Computed values

Formula & Space group & Case & measured & Method & Remark & Result \\
\hline
Au & I4/mmm & (100) surface, 15.2 Å film & Au (Fm-3m): work function = 5.22 eV ((100) face) & PBE & - & work function φ 4.88 eV \\
1T-SnSe$_{2}$ & P$\bar{3}$m1 & free-standing 2D crystal, 1L & - & LDA & - & valence band maximum below the vacuum level 6.13 eV \\
trigonal Pd$_{5}$Ni & P$\bar{3}$m1 & (10$\bar{1}$0) surface, thickness t = 9.6 Å & - & LDA & doubtful: it includes the strain energy of another functional's geometry & surface energy γ 2.19 J/m² \\
InP & - & (110) surface, thickness t = 12.5 Å & surface energy = 0.86 J/m² ((110) face, fracture surface energy) & PBEsol & - & surface energy γ 0.68 J/m² \\
cubic Sn$_{4}$Te$_{3}$S & Pm$\bar{3}$m & - & - & PET-OMat-S (machine-learned potential) & - & compression modulus 37 GPa \\
triclinic Li$_{2}$Ga$_{2}$AlGe & P1 & Zn$_{\mathrm{Ga}}$ defect (site 3 of 4), 1 out of 8 & - & PET-OMAD-S (machine-learned potential) & - & substitution energy 0.27 eV \\
2H-WSSe & - & free-standing 2D crystal, 2L & - & PBE+D3(BJ) & - & effective mass of electrons 0.60 mₑ \\
Al2NP & Pmn21 & - & - & SCAN & doubtful: it includes the strain energy of another functional's geometry & heat of formation -0.93 eV atom⁻¹ \\
SnSi5Ge6 & P3m1 & neutral Ge vacancy (site 2 of 6), 48-atom cell & - & r²SCAN & - & largest displacement magnitude among host-lattice atoms 2.329 Å \\
rhombohedral AlBSb$_{2}$ & R3m & (11$\bar{2}$0) surface, thickness t = 4.0 Å & - & PBEsol & - & surface energy γ 0.50 J/m² \\
orthorhombic WMoSe$_{4}$ & Pmma & free-standing 2D crystal, 1L & - & PBE+D3(BJ) & - & average nearest-neighbor distance 2.532 Å; vertical distance between the top and bottom atoms 3.361 Å; a-axis lattice constant 3.283 Å; unit cell dimension b 5.686 Å \\
θ-Al$_{2}$O$_{3}$ & C2/m & (100) surface, thickness t = 11.6 Å & Al2O3 (phase not stated): mean surface energy = 0.905 J/m² (polycrystal) & MS2 & doubtful: it includes the strain energy of another functional's geometry & surface energy γ 0.77 J/m² \\
TiTaSi4 & P21/m & (010) surface, 3.6 Å film & - & PET-OMAD-S (machine-learned potential) & - & surface energy γ 1.83 J/m² \\
monoclinic YTaO$_{4}$ & P2$_{1}$ & (100) surface, thickness t = 5.1 Å & - & MACE-MPA-0 (machine-learned potential) & - & surface energy γ 0.86 J/m² \\
B2 CoFe & - & Fe$_{\mathrm{Co}}^{0}$ defect, cell size N$_{atoms}$ = 32 & - & PBEsol & doubtful & density of states within about 0.4 eV of the Fermi energy 0.711 states/eV per atom; spin polarization around the Fermi energy -50.34 % \\
monoclinic Zr$_{2}$Ti$_{2}$NbN$_{5}$ & C2/m & (100) surface, thickness t = 18.2 Å & - & PW91 & - & work function φ 3.72 eV \\
GaAlAsSb & P3m1 & Cd substituting for Al, 1 in 9 & - & PBEsol & doubtful & substitution energy 0.87 eV \\
hexagonal WAl$_{5}$ & P6$_{3}$22 & (10$\bar{1}$0) surface, thickness t = 12.6 Å & - & LDA & - & average nearest-neighbor distance 2.661 Å; slab thickness d between the centres of the outermost atoms 11.30 Å; shortest nearest-neighbor distance 2.558 Å \\
monoclinic MgZn$_{2}$O$_{3}$ & Cm & In$_{\mathrm{Zn}}$ defect (site 1 of 4), with 8.33% indium & MgZn2O3 (alloy, P63mc): band gap = 3.99 eV (film, optical transmission) & PBEsol & - & calculated largest energy gap near the Fermi level 1.137 eV; calculated energy gap between occupied and unoccupied states 0.000 eV \\
trigonal GaAlNAs & P3m1 & Li$_{\mathrm{i}}^{0}$ defect, cell size N$_{atoms}$ = 32 & - & PBE & - & density of states within about 0.4 eV of the Fermi energy 0.116 states/eV per atom \\
tetragonal Ga$_{3}$As$_{2}$Sb & I$\bar{4}$m2 & (100) surface, thickness t = 6.2 Å & - & PBEsol & - & average nearest-neighbor distance 2.488 Å; slab thickness d between the centres of the outermost atoms 4.861 Å; shortest nearest-neighbor distance 2.442 Å \\
wurtzite GaP & - & - & GaP (F-43m): shear modulus = 56 GPa (polycrystal, 298 K), Young's modulus = 140 GPa & PBEsol & - & Hill-averaged shear modulus G$_{H}$ 52.40 GPa; Young's modulus (Voigt–Reuss–Hill average) 130.3 GPa; elastic constant C$_{11}$ 161.3 GPa; elastic constant C$_{12}$ 53.76 GPa; elastic constant C$_{13}$ 36.02 GPa; elastic constant C$_{33}$ 188.6 GPa \\
orthorhombic PbI$_{2}$ & Cmce & free-standing 2D crystal, 1L & - & HSE06@PBE & - & electron affinity χ 3.55 eV \\
rhombohedral ScCdInO$_{4}$ & R3m & (11$\bar{2}$0) surface, thickness t = 7.0 Å & - & LDA & - & electron affinity χ 4.64 eV \\